[rev-vdW-DF2] 2H-niobium(IV) sulfide [P63/mmc], biaxial ε∥ = +2.4%, (0001) plane: average volume per atom = 19.8 Å^3/atom
[r²SCAN] NaSrGaF6 [P312] (remark: without LO-TO splitting): maximum zone-center phonon frequency (no LO-TO splitting) = 537 cm^-1
[r²SCAN] In3Al3Sb2As4 [P3m1], biaxial ε∥ = -2%, (11-20) plane (remark: without LO-TO splitting): maximum zone-center phonon frequency (no LO-TO splitting) = 381 cm^-1
[SCAN] SrMg2As2 [I4/mmm]: average volume per atom = 24.2 Å^3/atom
[GGA-PBEsol] Mo2Ru2CoIrSi6 [Fmm2], applied [010]–[001] shear of +2.4%: lowest optical-branch frequency at the BZ center (negative for an imaginary mode) = 118.0 cm^-1
[GFN1-xTB (tight binding)] SiC (carborundum) [P3m1], biaxial ε∥ = -1.5%, (11-20) plane (remark: without LO-TO splitting): maximum zone-center phonon frequency (no LO-TO splitting) = 796 cm^-1; vs lab value: unstrained SiC (3-layer polytype, F-43m): highest zone-centre phonon 795 cm⁻¹ (Raman)
[MACE-MPA-0 (machine-learned potential)] ordered Si0.5Ge0.5 [R-3m], biaxial ε∥ = -0.75%, (0001) plane: average volume per atom = 21.4 Å^3/atom
[r²SCAN] TaNbC [P31m]: D(E) averaged from about 0.2 eV below to about 0.2 eV above EF = 0.357 states/eV per atom